We ran PBEsol on HfZr3N4 (Cmmm) and found that its electronic density of states near the Fermi level (within about 0.2 eV) is 0.320 states/eV per atom.
We ran PBE0 on Ca2BiTaO6 (Pmm2) and found that its theoretical band-gap energy is 3.12 eV.
When HFeSe2 (Pnnm) (-1% biaxial strain in the (001) plane) is calculated with PBE, the longest Fe bond length in the first coordination shell is 2.421 Å and the ε⊥ (normal to the (001) plane) is 0.646 %.
We ran HSE06 on InGa3B4O12 (R32) and found that its theoretical smallest direct gap is 4.357 eV.
We ran HSE06@PBE on W2Mo2Se7Te (Pm) (under biaxial strain of +1.5% in the (100) plane) and found that its theoretical band-gap energy is 1.23 eV.
We ran r2SCAN on A15 Mo3Ga and found that its average volume per atom is 15.1 Å³/atom. Experimentally, it has a volume of 15.06 Å³/atom (65 K, diffraction).
We ran PBE+D4 on BiSb3SeTe5 (R3m) (shear strain of +2.25% between the [100] and [010] directions) (remark: doubtful: the gap is so narrow that the bands may be crossed or inverted) and found that its theoretical smallest direct gap is 0.064 eV.
When PbF2 (P41212) is calculated with LDA, the average volume per atom is 16.3 Å³/atom. In the lab, PbF2 (Fm-3m) shows a volume of 18.02 Å³/atom (diffraction).
When MgCr2Se4 (Fd-3m) (under 5 GPa pressure) is calculated with HSE06, the magnetic moment per atom is 0.86 μB per atom.
When Cu6GaSn (Pmm2) is calculated with PBEsol, the theoretical band-gap energy is 0.00 eV.
When FeB-type titanium monosilicide (Pnma) (under 2.5 GPa pressure) is calculated with PBEsol, the average volume per atom is 14.3 Å³/atom.
We ran r2SCAN on ZrW2TiSi4 (Pmm2) (+1% biaxial strain in the (100) plane, other dimensions held) and found that its electronic density of states near the Fermi level (within about 0.2 eV) is 0.389 states/eV per atom.
When SnGeSiO6 (P2) is calculated with PBEsol, the CBM effective mass is 0.49 m0.
When MgCdZnO3 (P3m1) is calculated with r2SCAN, the lowest ω_opt(Γ) (< 0 if imaginary) is 29.58 1/cm.
When Cu2TaNbS6 (Pmc21) is calculated with HSE06, the theoretical band-gap energy is 1.09 eV.
When Pt10Tl2AsP (Pmmm) (-1.6% uniaxial strain along [100]) is calculated with PBEsol, the longest Pt bond length in the first coordination shell is 2.964 Å and the average transverse strain is 0.683 %.